First-principles data

Formula; Space group; System; Method; Result; experiment
PbCdTi2; Pmmm, no. 47; biaxially strained by -1.5% in the (001) plane; WC; wavenumber of the lowest-lying optical phonon at the Brillouin zone centre (negative if imaginary) 73.42 cm⁻¹; -
NbCrC2; P4/mmm, no. 123; -; DFT (PBEsol); wavenumber of the lowest-lying optical phonon at the Brillouin zone centre (negative if imaginary) 186.4 cm⁻¹; -
trigonal Te; P3221; -2.25% biaxial strain in the (0001) plane, other dimensions held; PET-OMat-S+D3(BJ) (machine-learned potential); wavenumber of the lowest-lying optical phonon at the Brillouin zone centre (negative if imaginary) 82.10 cm⁻¹; -
AgK2SbCl6; Fm-3m, no. 225; -; PET-OMat-S (machine-learned potential); wavenumber of the lowest-lying optical phonon at the Brillouin zone centre (negative if imaginary) -58.98 cm⁻¹; -
SnWSi; Cmcm, no. 63; -; MACE-MPA-0 (machine-learned potential); wavenumber of the lowest-lying optical phonon at the Brillouin zone centre (negative if imaginary) 95.69 cm⁻¹; -
sphalerite (ZnS); -; biaxially strained by -1% in the (001) plane; DFT (PBEsol); "wavenumber of the lowest-lying optical phonon at the Brillouin zone centre (negative if imaginary) 283.2 cm⁻¹; average high-frequency dielectric constant 6.063; n_∞ (orientational average) 2.462; birefringence Δn (n_e − n_o) 0.018"; "unstrained ZnS (F-43m): electronic permittivity = 5.13; unstrained ZnS (wurtzite, P63mc): size of the birefringence = 0.02; unstrained ZnS (β, cubic, F-43m): refractive index = 2.368 (single crystal, at 589 nm)"
Al5GaN6; P31m; -; r2SCAN meta-GGA; "wavenumber of the lowest-lying optical phonon at the Brillouin zone centre (negative if imaginary) 212.8 cm⁻¹; average high-frequency dielectric constant 4.382; n_∞ (orientational average) 2.093; birefringence Δn (n_e − n_o) 0.043"; -
Ni5Pd3; P2/m, no. 10; -; MACE-MPA-0 (machine-learned potential); wavenumber of the lowest-lying optical phonon at the Brillouin zone centre (negative if imaginary) 46.00 cm⁻¹; -